When HZO (P$\bar{4}$m2) is calculated with DFT (PBEsol), the ΔH$_{f}$ is -3.53 eV/atom.

We ran optB88-vdW on WTcO$_{6}$ (P4/mmm) and found that its ΔH$_{f}$ is -1.99 eV/atom.

We ran DFT (PBEsol) on Ti$_{4}$CrAlN$_{2}$ (P$\bar{6}$m2) and found that its ΔH$_{f}$ is -1.06 eV/atom.

As measured, YTaO4 (C2/c) has a formation enthalpy of -2067 kJ/mol, or -3.571 eV/atom (powder, 298 K, oxide melt solution calorimetry). We ran vdW-DF on M-yttrium tantalate (C2/c) and found that its ΔH$_{f}$ is -3.54 eV/atom.

When BiTaC$_{2}$ (P6$_{3}$mc) is calculated with PET-OMAD-S+D3(BJ) (machine-learned potential) (remark: doubtful: it relaxed to a cell whose proportions differ from the given one's by over 8%), the ΔH$_{f}$ is 0.83 eV/atom.

When Sc$_{2}$Ge$_{2}$Se$_{5}$ (P$\bar{3}$m1) is calculated with DFT (LDA), the ΔH$_{f}$ is -1.01 eV/atom.

When ZrPt$_{7}$Si$_{5}$Ge$_{3}$ (Pm) is calculated with PET-OMat-S (machine-learned potential), the ΔH$_{f}$ is -0.57 eV/atom.

When NbBSn2 (R3m) is calculated with PET-OMat-S (machine-learned potential), the ΔH$_{f}$ is 0.21 eV/atom.